Simulation summary

## Ba2SrCaBi2Br2 (space group R3m)
r2SCAN+D4 results
static ε_r: 10.5

## Y4Se3OF4 (space group I4mm)
DFT-r2SCAN results
ρ: 5.393 g/cc
mean nearest-neighbor separation: 2.396 Å
unit cell dimension a: 5.445 Å
c: 14.22 Å
mean interatomic distance between oxygen and its 5 nearest neighbouring atoms: 2.621 Å
mean interatomic distance between selenium and its 5 nearest neighbouring atoms: 2.944 Å

## Sr3InO (space group Pm-3m), +2% (001) biaxial strain, out-of-plane dimension fixed
DFT-PBEsol results
near-Fermi-level density of states (DOS, window half-width ≈ 0.2 eV): 0.945 states/eV per atom
orientationally averaged unscreened plasma frequency: 2.852 eV
in-plane Drude plasma frequency: 2.781 eV
ω_p ∥ c: 2.989 eV
direction-averaged ρλ: 22.33 10⁻¹⁶ Ω m²
resistivity–mean free path product in the basal plane: 24.18 10⁻¹⁶ Ω m²

## TiZrS3Se (space group Cm)
optPBE-vdW results
remark: doubtful: the gap is so narrow that the bands may be inverted
electron band mass: 0.67 m₀

## Ga2Al4Sb3As3 (space group Pmm2)
DFT-PBEsol results
enthalpy of formation: -0.21 eV atom⁻¹

## In4N2S2Se (space group C2/m)
DFT-r2SCAN results
calculated E_gap: 0.52 eV

## CaZnAsF (space group P4/nmm)
DFT-PBEsol results
calculated E_g^dir: 1.089 eV

## cesium nitrite (CsNO2) (space group Imm2)
DFT-PBEsol results
remark: doubtful
electron band mass: 3.80 m₀

## CdBiO2I (space group I4mm)
DFT-PBEsol results
remark: without LO-TO splitting
highest optical phonon frequency at Γ: 445 cm⁻¹

## LaCo2NiCu2 (space group Cccm)
DFT-PBEsol results
enthalpy of formation: -0.07 eV atom⁻¹

## Zr3CuZn2 (space group P4/mmm), at the lattice parameters of Ti3CuZn2
DFT-r2SCAN results
remark: without LO-TO splitting
highest optical phonon frequency at Γ: 264 cm⁻¹

## Hg2BrI (space group P4_2cm)
DFT-r2SCAN results
near-Fermi-level density of states (DOS, window half-width ≈ 0.2 eV): 0.937 states/eV per atom

## CuAg3Si2Se6 (space group P1), at 0.5 gigapascals
DD-r2SCANH results
calculated E_g^dir: 1.931 eV

## SrPdO3 (space group P63mc)
PET-MAD-S 1.6 (machine-learned potential) results
softest optical mode frequency at q = 0 (negative if unstable): -92.81 cm⁻¹

## Ca2Co3Au (space group R-3m)
PET-OMat-S (machine-learned potential) results
B_0: 83 GPa

## blue gold (AuIn2), -1.6% uniaxial strain parallel to [111]
DFT-HSE06 results
atomic volume: 23.7 Å³ per atom
experimental value: unstrained AuIn2 (Fm-3m): volume 22.91 Å³/atom (diffraction)

## RbCdInBr6 (space group P312), at the lattice parameters of RbCdInCl6
r2SCAN+D3(BJ)-ATM results
remark: without LO-TO splitting
highest optical phonon frequency at Γ: 216 cm⁻¹

## SrAu2Zn (space group R-3m)
DFT-r2SCAN results
near-Fermi-level density of states (DOS, window half-width ≈ 0.2 eV): 0.365 states/eV per atom
⟨v_F⟩: 8.551 10⁵ m/s
orientationally averaged unscreened plasma frequency: 6.006 eV
in-plane Drude plasma frequency: 6.928 eV
ω_p ∥ c: 3.496 eV
direction-averaged ρλ: 13.82 10⁻¹⁶ Ω m²

## RuPtGaAl (space group F-43m)
N12 results
calculated E_gap: 0.00 eV

## ZnIn3AsTe4 (space group P1)
DFT-HSE06 results
remark: without LO-TO splitting
highest optical phonon frequency at Γ: 218 cm⁻¹

## Ru2RhAl3 (space group Cmmm)
DFT-r2SCAN results
enthalpy of formation: -0.90 eV atom⁻¹

## NiCu2 (space group P-3m1)
HSEsol results
near-Fermi-level density of states (DOS, window half-width ≈ 0.2 eV): 0.403 states/eV per atom
⟨v_F⟩: 7.006 10⁵ m/s

## niobium gallium carbide MAX phase
DFT-r2SCAN results
remark: without LO-TO splitting
highest optical phonon frequency at Γ: 632 cm⁻¹

## AgNbMoAl (space group P4mm)
DFT-r2SCAN results
near-Fermi-level density of states (DOS, window half-width ≈ 0.2 eV): 0.762 states/eV per atom
⟨v_F⟩: 3.311 10⁵ m/s
orientationally averaged unscreened plasma frequency: 4.056 eV
in-plane Drude plasma frequency: 4.547 eV
ω_p ∥ c: 2.830 eV
direction-averaged ρλ: 11.89 10⁻¹⁶ Ω m²

## HfV2Se4 (space group Imma)
DFT-PBEsol results
softest optical mode frequency at q = 0 (negative if unstable): -52.80 cm⁻¹

## K3RbS2 (space group P-4m2), at 0.5 gigapascals
DFT-r2SCAN results
atomic volume: 34.4 Å³ per atom

## La6MnZnN2 (space group I4/mmm), (110)-plane biaxial strain: +2.4%
DFT-r2SCAN results
remark: doubtful: the cell isn't fully relaxed
atomic volume: 25.8 Å³ per atom

## Cd2Zn5STe6 (space group R3m)
DFT-PBEsol results
softest optical mode frequency at q = 0 (negative if unstable): 19.48 cm⁻¹
mean κ_lat (T = 300 K): 1.810 W/mK
κ_L perpendicular to c at 300 K: 1.861 W/mK
average lattice thermal conductivity of the isotopically pure crystal at 300 K: 1.829 W/mK

## LiTlCl2 (space group Cmcm), +3% (010) biaxial strain, out-of-plane dimension fixed
DFT-r2SCAN results
strain energy: 6.606 meV/atom
average in-plane stress (tensile positive): 1.286 GPa

## ScCuTe2 (space group P-42_1m)
r2SCAN+D3(BJ) results
enthalpy of formation: -0.88 eV atom⁻¹

## SrCdZn2In (space group Imm2)
DFT-PBEsol results
remark: without LO-TO splitting
highest optical phonon frequency at Γ: 176 cm⁻¹

## Sc6BCSn2 (space group Fm-3m)
PET-OMAD-S (machine-learned potential) results
atomic volume: 18.7 Å³ per atom